Computed values

| Compound | Space group | Case | Theory | V/N [Å³/atom] | lab value |
|---|---|---|---|---|---|
| diamond cubic Si | - | - | DFT-LDA | 19.8 | volume 20.02 Å³/atom (diffraction) |
| Hg2SeS | P-4m2 | ε_biax = -2.4% in the (100) plane | Stillinger-Weber (force field) | 25.9 | - |
| NbP | I41md | ε_biax = -1% in the (001) plane | GGA-PBEsol | 15.4 | - |
| WTiNb2O8 | Pm | - | PET-OMat-S (machine-learned potential) | 11.9 | - |
| Sc3Al2N5 | R-3m | ε_biax = +2% in the (11-20) plane | GGA-PBE | 10.6 | - |
| MgSiP2 | R-3m | - | GGA-PBEsol | 16.4 | MgSiP2 (I-42d): volume 20.65 Å³/atom (diffraction) |
| RuCo3Si4 | R3 | ε_biax = -2% in the (0001) plane | GGA-PBE | 11.3 | - |
| PbSn3O4 | Cm | P = 2 GPa | rev-vdW-DF2 | 17.2 | - |
| BaSrTi2O6 | Imm2 | [100] axis strained uniaxially by -1.2% | PET-MAD-S 1.6 (machine-learned potential) | 12.4 | - |
| Ca4Co3BC4 | C2/m | - | GGA-PBE | 16.1 | - |
| hexagonal WC | - | ε_biax = +3% in the (0001) plane | GGA-PBEsol | 10.9 | unstrained WC (P-6m2): volume 10.32 Å³/atom (diffraction) |
| HfZr3O8 | Pmm2 | - | MACE-MPA-0 (machine-learned potential) | 11.7 | - |
| hcp Ni | - | ε_biax = +1.5% in the (0001) plane | GGA-PBEsol | 10.6 | unstrained Ni (Fm-3m): volume 10.94 Å³/atom (293 K, diffraction) |
| Mg3Zn2O5 | R-3m | ε_biax = -3% in the (0001) plane | rigid-ion Morse (force field) | 8.9 | - |
| AuSn3 | Pm-3m | - | AM05 | 23.5 | - |
| Ni2CuAl3 | Pm | ε_biax = +1.5% in the (100) plane | MACE-MPA-0 (machine-learned potential) | 13.1 | - |
| NbW2 | Fmmm | ε_biax = +2.4% in the (001) plane | GGA-PBE | 17.1 | - |
| Mo2Ru2CP3 | P3m1 | ε_biax = +1.5% in the (0001) plane | r2SCAN meta-GGA | 13.4 | - |
| wurtzite InP | - | - | Vashishta (force field) | 25.8 | InP (F-43m): volume 25.27 Å³/atom (diffraction) |
| hcp Al | P63/mmc | P = 4.5 GPa | r2SCAN meta-GGA | 15.2 | Al (Fm-3m) at ambient pressure: volume 16.60 Å³/atom (diffraction) |
| Sr2TiSnO6 | Fm-3m | - | GGA-PBEsol | 12.6 | - |
| defect chalcopyrite CdGa2Se4 | I-4 | ε_biax = +2% in the (110) plane | GGA-PBEsol | 26.0 | unstrained CdGa2Se4 (I-4): volume 25.28 Å³/atom (diffraction) |
| HfZrO4 | P21/c | ε_biax = +3% in the (001) plane | CHGNet 0.3.0 (machine-learned potential) | 13.4 | - |
| YScGa4Al2N8 | I-4m2 | - | PET-OMat-S (machine-learned potential) | 12.6 | - |
| BiNbSi2 | P63mc | - | r2SCAN+D3(BJ) | 26.3 | - |
| C3Si2 | R3m | ε_biax = -1% in the (11-20) plane | MACE-MPA-0 (machine-learned potential) | 9.6 | - |
| Li8GeO6 | R-3 | - | PET-OMat-S+D3(BJ) (machine-learned potential) | 7.9 | Li8GeO6 (P63cm): volume 9.37 Å³/atom (diffraction) |
| γ-InSe | R3m | [11-20] axis strained uniaxially by -1.6% | PET-OMat-S+D3(BJ) (machine-learned potential) | 29.1 | - |
| MgZnSe2 | R3m | P = 3 GPa | GGA-PBEsol | 23.1 | - |
| α-Ga2O3 | R-3c | ε_biax = -1% in the (11-20) plane | GFN1-xTB (tight binding) | 10.3 | unstrained Ga2O3 (C2/m): volume 10.44 Å³/atom (273 K, diffraction) |
| Cu3Au-type Pt3Sn | - | P = 2 GPa | PET-OMat-S (machine-learned potential) | 16.6 | Pt3Sn (Pm-3m) at ambient pressure: volume 16.00 Å³/atom (diffraction) |
| VOClBr | Imm2 | - | PBE+D3(BJ) | 19.5 | - |